{"compound": "MgZnSe2", "space_group": "P3m1", "method": "PET-OMAD-S (machine-learned potential)", "remark": "without LO-TO splitting", "highest Γ-point phonon frequency [1/cm]": 288}
{"compound": "RbO", "space_group": "Cmce", "method": "r²SCAN+D3(BJ)-ATM", "formation energy [eV/atom]": -1.17, "observed": "Rb2O2 (Immm): formation enthalpy -472 kJ/mol (298 K)"}
{"compound": "NbCo4Al", "space_group": "F-43m", "system": "+1.5% uniaxial strain along [001], other dimensions held", "method": "MACE-MPA-0 (machine-learned potential)", "strain energy per atom [meV/atom]": 2.257, "uniaxial stress (+ tensile, − compressive) [GPa]": 3.858}
{"compound": "Ac4SeS3Cl4", "space_group": "P-43m", "method": "PBEsol", "electron effective mass m* [m₀]": 0.63}
{"compound": "antiperovskite Mg3NSb", "system": "at 15 GPa", "method": "PBEsol", "wavenumber of the lowest-lying optical phonon at the Brillouin zone centre (negative if imaginary) [1/cm]": 192.9, "n_e − n_o": 0.000}
{"compound": "Hf2WAl3", "space_group": "R-3m", "method": "HSE06", "calculated band gap E_g [eV]": 0.00}
{"compound": "ZrAgAl", "space_group": "P-6m2", "system": "+1.5% uniaxial strain along [0001], other dimensions held", "method": "r²SCAN", "mean NN distance [Å]": 2.753, "minimum first-shell coordination distance d_min of Ag [Å]": 2.599, "longest Ag–neighbour distance in the first coordination sphere [Å]": 2.599}
{"compound": "zirconium orthogermanate (ZrGeO4)", "space_group": "Cmmm", "system": "-2.25% uniaxial strain along [100], other dimensions held", "method": "r²SCAN", "calculated band gap E_g [eV]": 2.10}
{"compound": "PdAl2Se4", "space_group": "P-42m", "method": "PET-OMAD-S (machine-learned potential)", "remark": "without LO-TO splitting", "highest Γ-point phonon frequency [1/cm]": 386}
{"compound": "PdAuCu", "space_group": "I4mm", "method": "SOGGA11", "remark": "doubtful: it relaxed to a cell whose proportions differ from the given one's by over 8%", "formation energy [eV/atom]": -0.13}
{"compound": "CuAsS", "space_group": "P-3m1", "system": "-2.4% biaxial strain in the (10-10) plane", "method": "PBEsol", "wavenumber of the lowest-lying optical phonon at the Brillouin zone centre (negative if imaginary) [1/cm]": 47.37}
{"compound": "Mo2BSn", "space_group": "P63/mmc", "method": "r²SCAN+SOC", "near-Fermi-level density of states (DOS, window half-width ≈ 0.2 eV) [states/eV per atom]": 0.604}
{"compound": "AlLaAgIn", "space_group": "F-43m", "method": "PBEsol", "K_0 [GPa]": 68}
{"compound": "InGa3P3As", "space_group": "R3m", "system": "-1% biaxial strain in the (0001) plane", "method": "HSE06", "calculated lowest direct bandgap [eV]": 1.187, "strain energy per atom [meV/atom]": 2.443, "average in-plane stress (σ_xx + σ_yy)/2 (tensile > 0) [GPa]": -1.783}
{"compound": "WPt2", "space_group": "Immm", "system": "-1.5% uniaxial strain along [100]", "method": "EAM (force field)", "wavenumber of the lowest-lying optical phonon at the Brillouin zone centre (negative if imaginary) [1/cm]": 63.91}
{"compound": "ZrTi2S2Se4", "space_group": "C2", "method": "HSE06", "calculated band gap E_g [eV]": 0.59}
{"compound": "RuSn2", "space_group": "I4/mcm", "method": "PBEsol+DMFT", "largest persistent d-electron local moment in the paramagnet [μ_B]": 0.129, "highest instantaneous on-site magnetic moment of the d electrons [μ_B]": 1.453, "quasiparticle mass renormalization": 1.135}
{"compound": "Pt2ZrS4Te2", "space_group": "P3m1", "method": "HSE06", "remark": "doubtful: it includes the strain energy of another functional's geometry", "formation energy [eV/atom]": -0.68}
{"compound": "CaMgSe2", "space_group": "Cmcm", "method": "DD-RSH-CAM", "calculated band gap E_g [eV]": 3.52}
{"compound": "LiSbTe2", "space_group": "R-3m", "method": "AFQMC", "E_coh per atom [eV/atom]": 2.813}
{"compound": "HgSbP", "space_group": "P3m1", "method": "r²SCAN+rVV10", "near-Fermi-level density of states (DOS, window half-width ≈ 0.2 eV) [states/eV per atom]": 0.141}
{"compound": "orthorhombic SiS2", "space_group": "Ibam", "system": "-2.25% uniaxial strain along [010]", "method": "DD-PBE0", "calculated lowest direct bandgap [eV]": 4.836}
{"compound": "zinc-blende BeS", "space_group": "F-43m", "system": "+1% biaxial strain in the (111) plane", "method": "WC", "volume per atom [Å3/atom]": 14.5}
{"compound": "CeCuGe", "space_group": "P63/mmc", "system": "+1.6% biaxial strain in the (0001) plane", "method": "PBEsol", "spin polarization P close to the Fermi level [%]": 74.50, "largest on-site spin moment [μ_B]": 0.685, "strain energy per atom [meV/atom]": 3.201, "average in-plane stress (σ_xx + σ_yy)/2 (tensile > 0) [GPa]": 1.835, "observed": "unstrained CeCuGe (P63/mmc): ordered moment 1.11 μB (for Ce, 1.5 K, neutron powder diffraction)"}
{"compound": "RbCrS2", "space_group": "R3m", "system": "+1% biaxial strain in the (10-10) plane", "method": "r²SCAN", "wavenumber of the lowest-lying optical phonon at the Brillouin zone centre (negative if imaginary) [1/cm]": 81.90}
{"compound": "LaMn2AlGaSi", "space_group": "P4mm", "method": "r²SCAN", "remark": "doubtful: it relaxed to a cell whose proportions differ from the given one's by over 8%", "net magnetic moment μ [Bohr magnetons per atom]": 0.97}
{"compound": "Cs2H2SSe", "space_group": "Pm", "method": "rSCAN", "calculated lowest direct bandgap [eV]": 3.313}
{"compound": "Al2AsSb", "space_group": "Pmn21", "method": "r²SCAN", "remark": "without LO-TO splitting", "highest Γ-point phonon frequency [1/cm]": 368}
{"compound": "arsenic sulfoiodide (AsSI)", "space_group": "C2/m", "method": "MACE-MPA-0+D3(BJ) (machine-learned potential)", "remark": "without LO-TO splitting", "highest Γ-point phonon frequency [1/cm]": 350}
{"compound": "PoTeCl2", "space_group": "C2/m", "method": "r²SCAN+D3(BJ)", "volume per atom [Å3/atom]": 29.5}
{"compound": "fluorite-type platinum dialuminide", "system": "+3.38% shear strain between [001] and [110]", "method": "HSE06", "remark": "without LO-TO splitting", "highest Γ-point phonon frequency [1/cm]": 298}
{"compound": "In2SeS", "space_group": "Cm", "method": "HSE06+D3(BJ)", "calculated lowest direct bandgap [eV]": 2.181}